Within HSE06, a sheet of LiSbSe2 (space group P4/nmm) (1 layer) (remark: doubtful: the gap is so narrow that the bands may be crossed or inverted) is found to have a theoretical smallest direct gap of 0.078 eV. Within PBE, NbHfO₄ (space group P-4m2) is found to have a lattice constant a of 3.578 Å and a lattice constant c of 5.147 Å. Within PBE, an Al dopant on a Ge site in ordered Sn₀.₅Ge₀.₅O₂ (space group Cmmm) (1 in 4) is found to have a substitution energy of -1.93 eV. Within PBE, a (110) film of InP (about 8 Å thick, with As for the outermost P) is found to have an electron affinity of 3.63 eV. Within vdW-DF-cx, a sheet of ZrHf₂S₆ (space group C2/m) (2 layers) (remark: doubtful) is found to have a mean electron mass of 0.46 m_e. A Ni dopant on an Ag site (site 2 of 3) in Ag₂LiBr₃ (space group P2/m) (1 in 8) was studied in PBEsol (remark: doubtful: the moment doesn't fit the electron count, so bands are partly filled on this k-mesh), where its net spin moment of the cell equals 1.111 μB and its largest spin moment on one atom equals 0.876 μB. Within PBEsol, the (10-10) surface plane of AlTi₂C MAX phase (8.0 Å film) (remark: doubtful: it includes the strain energy of another functional's geometry) is found to have a surface energy of 2.90 J/m2. A (001) film of ZrGeO4 (about 11 Å thick, with Se for the outermost O) was studied in PBE, where its ionization energy equals 4.85 eV. Within HSE06@PBE, the (0001) surface plane of low quartz (SiO₂) (16.4 Å film) is found to have a theoretical smallest direct gap of 5.791 eV. In experiments on bulk SiO2 (P42/mnm), the optical gap is 8.75 eV (single crystal, 290 K, optical absorption threshold). Within LDA, a Cd dopant on a Ga site in GaAs (space group I-4m2) (under -3% of biaxial strain in the (001) plane, 1 in 16) (remark: doubtful: it includes the strain energy of another functional's geometry) is found to have a substitution energy of 1.11 eV. K2BiAsSnS6 (space group P3) was studied in LDA, where its bulk modulus equals 36 GPa. Within r²SCAN, RuC₂ (space group Pmmn) is found to have a volume of 9.6 Å³/atom. GaScO₃ (space group Pnma) was studied in LDA (remark: doubtful: it includes the strain energy of another functional's geometry), where its energy of formation equals -2.99 eV/atom. Zn₂MgO₃ (space group Cm) was studied in PBE, where its theoretical widest gap near the Fermi level equals 1.425 eV and its theoretical gap between filled and empty levels equals 1.425 eV. In the lab, Zn2MgO3 (alloy, P63mc) shows a band gap of 3.99 eV (film, optical transmission). ZrNbS₂Te₂ (space group P2/m) was studied in r2SCAN+rVV10, where its density of states within about 0.2 eV of the Fermi level equals 0.517 states/eV per atom. Au (space group Fm-3m) was studied in r²SCAN, where its bulk modulus equals 155 GPa. Experimentally, it has a bulk modulus of 171.7 GPa (cubic, 298 K, adiabatic). Within LDA, a neutral N vacancy (site 4 of 8) in ordered Ge₀.₅Si₂.₅N₄ (space group Pm) (28-atom cell, from the pure elements) (remark: doubtful: it includes the strain energy of another functional's geometry) is found to have a defect formation energy of 4.20 eV. Within r²SCAN, a neutral W vacancy (site 1 of 2) in TaW3Si8 (space group Fmmm) (24-atom cell, from the pure elements) (remark: doubtful: it includes the strain energy of another functional's geometry) is found to have a defect formation energy of 4.58 eV. The (010) surface of monoclinic NaOH (space group P21/m) (5.1 Å film) was studied in PBE+D3, where its ionization energy equals 4.01 eV. The (100) surface of theta-Al2O3 (space group C2/m) (5.8 Å film) was studied in HSE06@PBE, where its theoretical band gap equals 5.98 eV. Measurements on bulk Al2O3 (θ, C2/m) find a band gap of 7.4 eV. Ge₂Si₃C₃Sn₂ (space group P3m1) was studied in PBE+D3(BJ), where its density of states within about 0.4 eV of the Fermi level equals 0.096 states/eV per atom. K₃SO₂ (space group P3) was studied in LDA, where its mean electron mass equals 0.64 m_e. Within PW91, the (11-20) surface plane of ordered Ga₀.₅Al₀.₅P (space group P3m1) (7.8 Å film) (remark: doubtful: it includes the strain energy of another functional's geometry) is found to have a surface energy of 0.77 J/m2. A Sn dopant on a Sb site (site 3 of 5) in BiSb₅Te₆ (space group P3m1) (1 in 15) was studied in LDA (remark: doubtful: it includes the strain energy of another functional's geometry), where its substitution energy equals -0.19 eV. Within PBE, Cd₃S₂Se (space group P3m1) is found to have a theoretical widest gap near the Fermi level of 0.646 eV and a theoretical gap between filled and empty levels of 0.646 eV. Within PBE, PbCdNi₂ (space group P-6m2) is found to have a volume of 18.3 Å³/atom. The (100) surface plane of ordered InTe₀.₅S₀.₅ (space group Pmn2₁) (4.2 Å film) was studied in PW91, where its electron affinity equals 4.32 eV. Within SevenNet-0 (machine-learned potential), Cs₄H₄Se₃SO₁₆ (space group P1) is found to have a bulk modulus of 11 GPa. Within revPBE, the (11-20) surface plane of CuPt-ordered GaP₀.₅As₀.₅ (space group R3m) (6.0 Å film) is found to have an electron affinity of 4.62 eV. Within PBE, the (001) surface plane of orthorhombic TiLaO₃ (8.3 Å film) is found to have a work function of 2.30 eV. Within r²SCAN, the (11-20) surface plane of Mg₃P₂ (space group P-3m1) (12.4 Å film) is found to have an electron affinity of 3.03 eV. Within r²SCAN, a neutral H interstitial in GeC7 (space group P-43m) (64-atom cell) (remark: doubtful) is found to have a theoretical widest gap near the Fermi level of 1.215 eV.